{"formula": "cubic HgTe", "sg": "F-43m", "case": "-2% isotropic strain within the (110) plane", "xc": "DFT-LDA", "energy relative to the unstrained cell [meV/atom]": 6.082, "mean in-plane stress, positive in tension [GPa]": -1.447}
{"formula": "AuTlCl4", "sg": "C2/m", "xc": "rev-vdW-DF2", "volume [Å³ per atom]": 29.2, "lab value": "AuTlCl4 (C2/c): volume 28.26 Å³/atom (diffraction)"}
{"formula": "PdNi2CuIn6", "sg": "Pm", "xc": "SevenNet-0 (machine-learned potential)", "volume [Å³ per atom]": 19.1}
{"formula": "SrPbMgH6", "sg": "P3m1", "case": "[0001]–[1-100] shear strain: +1.2%", "xc": "SCAN0", "theoretical band gap [eV]": 3.06}
{"formula": "Y2Fe2In", "sg": "Cmmm", "xc": "SevenNet-l3i5 (machine-learned potential)", "remark": "without LO-TO splitting", "highest zone-center phonon [cm⁻¹]": 240}
{"formula": "Cs2InF5", "sg": "P4/mmm", "xc": "vdW-DF2", "electron effective mass [electron masses]": 0.61}
{"formula": "TlInSe", "sg": "C2/m", "xc": "DFT-LDA", "volume [Å³ per atom]": 27.8}
{"formula": "Zn4SnSiO8", "sg": "P3m1", "xc": "HSE06 hybrid DFT", "theoretical band gap [eV]": 3.12}
{"formula": "1T-PtS2", "case": "biaxially strained by +3% in the (10-10) plane, cell otherwise fixed", "xc": "HSE06+D3", "theoretical smallest direct gap [eV]": 1.676, "hole mass (harmonic mean over directions) [m_e]": 0.624, "energy relative to the unstrained cell [meV/atom]": 13.43, "mean in-plane stress, positive in tension [GPa]": 3.761}
{"formula": "CH3SiNO", "sg": "Pnma", "case": "on the lattice of CH3GeNO", "xc": "HSE06+BSE", "binding energy of the lowest direct exciton [eV]": 2.798, "energy of the lowest bright exciton [eV]": 6.161, "refractive index at 589 nm with excitons": 1.689}
{"formula": "Eu3ScPt4", "sg": "P4/mmm", "xc": "r2SCAN meta-GGA", "density of states within about 0.2 eV of the Fermi level [states/eV per atom]": 2.087, "spin polarisation near the Fermi level [%]": 85.74, "shear modulus (Hill average) [GPa]": 31.84, "Young's modulus (Hill average) [GPa]": 85.48, "elastic constant C11 [GPa]": 132.4, "elastic constant C12 [GPa]": 67.70}
{"formula": "CuCr4AlSe8", "sg": "F-43m", "xc": "DFT-LDA", "magnetic moment [μB per atom]": 0.85}
{"formula": "Rb2InBiCl6", "sg": "Fm-3m", "xc": "DFT-LDA", "formation energy [eV per atom]": -1.59}
{"formula": "P8O9", "sg": "R-3m", "xc": "r²SCAN+D3(BJ)", "density of states within about 0.4 eV of the Fermi level [states/eV per atom]": 0.213}
{"formula": "Fe4Pt6CoNi", "sg": "P4/mmm", "xc": "GGA-PBEsol", "volume [Å³ per atom]": 13.2}
{"formula": "Heusler LuNi2Sn", "xc": "DFT-LDA", "density of states within about 0.2 eV of the Fermi level [states/eV per atom]": 0.629, "mean Fermi velocity [10⁵ m/s]": 3.987, "shear modulus (Hill average) [GPa]": 51.11, "Young's modulus (Hill average) [GPa]": 137.5, "elastic constant C11 [GPa]": 203.9, "elastic constant C12 [GPa]": 120.1}
{"formula": "MnAgIn2Te4", "sg": "I-42m", "case": "-3% isotropic strain within the (001) plane", "xc": "PBEsol+DMFT", "largest lasting moment of a d shell in the paramagnet [μB]": 3.877, "largest instantaneous moment of a d shell [μB]": 3.942}
{"formula": "Fe3RhSi4", "sg": "R3", "xc": "r2SCAN meta-GGA", "remark": "doubtful", "elastic constant C44 [GPa]": 101.9, "Poisson's ratio (Hill average)": 0.350, "longitudinal speed of sound in a polycrystal [km/s]": 6.596, "transverse speed of sound in a polycrystal [km/s]": 3.169, "elastic Debye temperature [K]": 470.1}
{"formula": "LaNiAl", "sg": "C2/m", "xc": "HSE06 hybrid DFT", "density of states within about 0.2 eV of the Fermi level [states/eV per atom]": 0.378}
{"formula": "ScMnSi", "sg": "P4/nmm", "xc": "r2SCAN meta-GGA", "magnetic moment [μB per atom]": 0.82}
{"formula": "Co2VSi2", "sg": "I4/mmm", "xc": "DFT-LDA", "formation energy [eV per atom]": -0.42}
{"formula": "C18H16Cl2N4O2Se2", "sg": "P-1", "xc": "HSE06+D3", "theoretical band gap [eV]": 3.03}
{"formula": "Zr3Nb3Ge2Si", "sg": "P-62m", "xc": "DFT-LDA", "volume [Å³ per atom]": 17.8}
{"formula": "MnCo2Pd9", "sg": "P4/mmm", "xc": "r2SCAN meta-GGA", "remark": "without LO-TO splitting", "highest zone-center phonon [cm⁻¹]": 225}